DFT results

Within r²SCAN, orthorhombic sodium chromium iron oxide (Na2CrFeO4) in Imma is found to have a net magnetic moment μ of 0.00 μ_B/atom.
Within rev-vdW-DF2, trigonal Ge2Ga2Te5 in P-3m1 (+2.4% biaxial strain parallel to (0001), zero out-of-plane strain) is found to have a mean nearest-neighbour distance of 2.874 angstrom, a shortest Ge–neighbor distance in the first coordination shell of 2.931 angstrom and a longest Ge bond length in the first coordination shell of 3.009 angstrom.
Within GGA-PBE, orthorhombic ZrP2S6 in Fdd2 is found to have a theoretical bandgap energy of 2.00 eV.
LiScTe2 in R-3m was studied in GGA-PBEsol, where its cell volume per atom equals 25.0 A^3/atom.
Within PBE+U, monoclinic nickel chromium oxide (Ni2Cr2O7) in C2/m is found to have a largest single-site spin moment (m_max) of 1.770 μB.
Within SevenNet-l3i5 (machine-learned potential), K2NiF4-type Sr2MoO4 (under biaxial strain of -1.6% in the (100) plane) is found to have a cell volume per atom of 14.8 A^3/atom.
Within Stillinger-Weber (force field), trigonal cadmium mercury sulfide (CdHgS2) in P3m1 (uniaxial [0001] strain of +2%) is found to have a strain-induced change in total energy of 2.928 meV per atom and a σ_uniaxial (tensile > 0) of 1.887 GPa.
Fe3Pt2 in I4/mmm was studied in GGA-PBEsol, where its density of states within about 0.2 eV of the Fermi energy equals 0.931 states/eV per atom, its electron spin polarization in an energy window around EF equals -8.86 % and its largest single-site spin moment (m_max) equals 2.689 μB.
rhombohedral SiGe in R-3m was studied in GGA-PBE (remark: without LO-TO splitting), where its highest phonon wavenumber at q = 0 (without LO–TO splitting) equals 469 cm^-1. As measured, Si0.5Ge0.5 (diamond-type random alloy, Fd-3m) has a highest zone-centre phonon of 490 cm⁻¹ (film, 300 K, Raman scattering).
rhombohedral gadolinium gallium aluminum oxide (Gd2GaAlO6) in R3 was studied in GGA-PBEsol, where its largest single-site spin moment (m_max) equals 6.780 μB.
Within GGA-PBEsol, rhombohedral intermetallic Li3Al2 in R-3m (under biaxial strain of +3% in the (0001) plane) is found to have an a of 4.575 angstrom, a lattice parameter c of 14.09 angstrom, a density ρ of 1.459 g/cc, a mean nearest-neighbour distance of 2.766 angstrom, a shortest Li–neighbor distance in the first coordination shell of 2.743 angstrom and a longest Li bond length in the first coordination shell of 3.284 angstrom. When unstrained Li3Al2 (R-3m) is measured, a = 4.508, c = 14.259 Å.
Within Stillinger-Weber (force field), rhombohedral Zn2STe in R3m (uniaxial [0001] strain of +0.75%) is found to have a lowest Γ-point phonon frequency excluding acoustic modes (imaginary reported as negative) of 84.77 cm^-1.
Within GGA-PBE, trigonal intermetallic NiAg2In in P3m1 (pressurized to 8 GPa) is found to have a density of states within about 0.2 eV of the Fermi energy of 0.504 states/eV per atom and a Fermi velocity averaged over the Fermi surface of 5.665 10⁵ m/s.
CdZnSe2 in P3m1 (-0.5% biaxial strain in the (0001) plane) was studied in GGA-PBEsol, where its theoretical smallest valence-to-conduction band gap at the same k-point equals 0.633 eV. Experimentally, unstrained CdZnSe2 (alloy, F-43m) has a band gap of 2.1 eV (experimental value quoted from Adachi's 2009 compilation).
cubic intermetallic MgZn in Pm-3m was studied in AM05, where its cell volume per atom equals 17.4 A^3/atom.
GeSiO4 in Cmmm (+4.5% shear strain between [001] and [010]) was studied in GGA-PBE, where its static k value equals 13.7.
Within GGA-PBE, In4P3N in P-43m (+1.6% biaxial strain in the (001) plane, other dimensions held) (remark: doubtful) is found to have a density of states within about 0.2 eV of the Fermi energy of 0.034 states/eV per atom.
Within r²SCAN, a sheet of WPI (biaxially strained in plane by +3%) (remark: doubtful) is found to have a density of states within about 0.2 eV of the Fermi energy of 0.361 states/eV per atom.
Be3ZnS2Te2 in R3m was studied in GGA-PBE, where its shear modulus (VRH average) equals 41.02 GPa, its E_VRH equals 101.8 GPa, its single-crystal elastic constant C11 equals 124.1 GPa, its single-crystal elastic constant C12 equals 39.16 GPa and its single-crystal elastic constant C13 equals 30.46 GPa.
trigonal aluminum gallium phosphide (AlGaP2) in P3m1 was studied in GGA-PBE (remark: doubtful), where its me* equals 0.29 m0.
Within GGA-PBE, hexagonal niobium ruthenium molybdenum carbide (NbRu4MoC6) in P-6m2 (uniaxial [0001] strain of +4.5%) is found to have a theoretical bandgap energy of 0.00 eV.
Within PET-OMat-S (machine-learned potential), trigonal scandium thallium molybdenum oxide (ScTlMo2O8) in P-3m1 (uniaxial [0001] strain of -1.2%) is found to have a cell volume per atom of 18.9 A^3/atom.
Within r²SCAN, rutile WO2 in P42/mnm is found to have a cell volume per atom of 11.0 A^3/atom. Experimentally, WO2 (P21/c) has a volume of 11.09 Å³/atom (diffraction).
Within PET-OMat-S (machine-learned potential), rhombohedral B6N5P in R3 (under biaxial strain of -1.2% in the (0001) plane) is found to have a strain-induced change in total energy of 5.526 meV per atom and an average in-plane stress (tensile positive) of -10.92 GPa.